Computed values

MnNi6Cu (space group P4/mmm)
functional: r²SCAN
c13: 158.5 GPa
c33: 272.8 GPa
c44: 134.1 GPa
maximum atom-resolved spin moment: 3.610 Bohr magnetons
ν_VRH: 0.295
polycrystalline longitudinal sound velocity: 5.983 km/s

MgHgGe2P4 (space group I-4)
functional: r²SCAN
c13: 58.10 GPa
c33: 99.59 GPa
c44: 51.35 GPa
ν_VRH: 0.279
polycrystalline longitudinal sound velocity: 5.200 km/s
speed of sound (shear waves, polycrystal): 2.877 km/s

Mg2TiHg (space group P4/mmm)
functional: SG4
c13: 52.25 GPa
c33: 106.9 GPa
c44: 57.76 GPa
ν_VRH: 0.291

CrRh2 (space group I4/mmm)
functional: HSE12s
c13: 164.8 GPa
c33: 463.1 GPa
c44: 153.8 GPa
ν_VRH: 0.280
polycrystalline longitudinal sound velocity: 6.485 km/s
speed of sound (shear waves, polycrystal): 3.585 km/s

KZrTe2 (space group R3m)
functional: r²SCAN
c13: 24.41 GPa
c33: 67.80 GPa
c44: 23.03 GPa
ν_VRH: 0.260
polycrystalline longitudinal sound velocity: 3.600 km/s
speed of sound (shear waves, polycrystal): 2.049 km/s

Ir2CoNiAl4 (space group P4mm)
functional: HSE
c13: 121.9 GPa
c33: 347.0 GPa
c44: 134.9 GPa
maximum atom-resolved spin moment: 1.342 Bohr magnetons
ν_VRH: 0.235
polycrystalline longitudinal sound velocity: 6.119 km/s

BaAu2 (space group P6/mmm)
functional: vdW-DF
c13: 28.66 GPa
c33: 50.93 GPa
c44: 18.91 GPa
ν_VRH: 0.336
polycrystalline longitudinal sound velocity: 2.647 km/s
speed of sound (shear waves, polycrystal): 1.316 km/s

MnPt3Ni12 (space group P4/mmm)
functional: GGA-PBEsol
c13: 181.0 GPa
c33: 303.1 GPa
c44: 139.5 GPa
maximum atom-resolved spin moment: 3.159 Bohr magnetons
ν_VRH: 0.303
polycrystalline longitudinal sound velocity: 5.427 km/s

GaBPAs (space group R3m)
functional: optB88-vdW
c13: 35.14 GPa
c33: 221.7 GPa
c44: 59.31 GPa
ν_VRH: 0.200
Vickers hardness predicted by an empirical model: 10.23 GPa
polycrystalline longitudinal sound velocity: 6.440 km/s

SbSeI (space group P6_3mc)
functional: rev-vdW-DF2
c13: 11.18 GPa
c33: 28.03 GPa
c44: 9.12 GPa
ν_VRH: 0.274

Rb2CaCl2I2 (space group I4/mmm)
functional: GGA-PBEsol
c13: 5.73 GPa
c33: 27.54 GPa
c44: 3.69 GPa
ν_VRH: 0.295
polycrystalline longitudinal sound velocity: 2.827 km/s
speed of sound (shear waves, polycrystal): 1.524 km/s

1T-TiSe2, pressure: 0.5 GPa
functional: r²SCAN+D3(BJ)
c13: 16.57 GPa
c33: 47.20 GPa
c44: 17.29 GPa
expt.: TiSe2 (P-3m1) at ambient pressure: C33 = 39 GPa, C44 = 14.3 GPa

Mg3Hg2S5 (space group I-4m2), in the unit cell of Mg3Hg2Se5
functional: GGA-PBEsol
c13: 21.44 GPa
c33: 43.59 GPa
c44: 25.61 GPa
ν_VRH: 0.233
polycrystalline longitudinal sound velocity: 3.782 km/s
speed of sound (shear waves, polycrystal): 2.231 km/s

Mg3CrO6 (space group R3)
functional: GGA-PBEsol
c13: 66.63 GPa
c33: 211.0 GPa
c44: 38.90 GPa
ν_VRH: 0.310
polycrystalline longitudinal sound velocity: 7.348 km/s
speed of sound (shear waves, polycrystal): 3.853 km/s

CsRbRuCl4Br2 (space group I-4m2)
functional: GGA-PBEsol
c13: 9.41 GPa
c33: 17.15 GPa
c44: 7.94 GPa
maximum atom-resolved spin moment: 1.303 Bohr magnetons
ν_VRH: 0.281
polycrystalline longitudinal sound velocity: 2.327 km/s

Sr5PbSe6 (space group P-31m)
functional: GGA-PBEsol
c13: 26.26 GPa
c33: 95.65 GPa
c44: 30.55 GPa
ν_VRH: 0.263
polycrystalline longitudinal sound velocity: 3.933 km/s
speed of sound (shear waves, polycrystal): 2.231 km/s

Co4PdNi (space group P-6m2)
functional: r²SCAN
c13: 121.8 GPa
c33: 383.8 GPa
c44: 82.49 GPa
maximum atom-resolved spin moment: 1.993 Bohr magnetons
ν_VRH: 0.297
polycrystalline longitudinal sound velocity: 5.987 km/s

AgAu3Al4O8 (space group R-3m)
functional: HSE
c13: 88.21 GPa
c33: 522.4 GPa
c44: 33.94 GPa
ν_VRH: 0.317
polycrystalline longitudinal sound velocity: 5.756 km/s
speed of sound (shear waves, polycrystal): 2.982 km/s

Zr2FeIn3 (space group P6_3/mmc)
functional: GGA-PBEsol
remark: not the ground state
c13: 65.47 GPa
c33: 192.7 GPa
c44: 64.20 GPa
ν_VRH: 0.261
polycrystalline longitudinal sound velocity: 4.752 km/s
speed of sound (shear waves, polycrystal): 2.702 km/s

Mn2Fe3Ge (space group P6_3/mmc)
functional: r²SCAN
c13: 62.66 GPa
c33: 241.1 GPa
c44: 72.73 GPa
maximum atom-resolved spin moment: 3.738 Bohr magnetons
ν_VRH: 0.237
polycrystalline longitudinal sound velocity: 5.502 km/s

Fe4CoNi15 (space group P4/mmm)
functional: GGA-PBEsol
c13: 179.0 GPa
c33: 317.4 GPa
c44: 147.8 GPa
maximum atom-resolved spin moment: 2.870 Bohr magnetons
ν_VRH: 0.292
polycrystalline longitudinal sound velocity: 6.395 km/s

Co3Pd2 (space group P4/mmm)
functional: GGA-PBEsol
c13: 176.5 GPa
c33: 292.0 GPa
c44: 137.7 GPa
maximum atom-resolved spin moment: 1.905 Bohr magnetons
ν_VRH: 0.299
polycrystalline longitudinal sound velocity: 5.780 km/s

Ta2Mn (space group I4/mmm)
functional: HSE
c13: 146.6 GPa
c33: 416.8 GPa
c44: 133.3 GPa
ν_VRH: 0.257
polycrystalline longitudinal sound velocity: 5.317 km/s
speed of sound (shear waves, polycrystal): 3.039 km/s

ScAsS4 (space group I-4)
functional: HSE
remark: doubtful: it relaxed to a cell whose proportions differ from the given one's by over 8%
c13: 9.12 GPa
c33: 12.17 GPa
c44: 7.58 GPa
ν_VRH: 0.343
polycrystalline longitudinal sound velocity: 2.585 km/s
speed of sound (shear waves, polycrystal): 1.264 km/s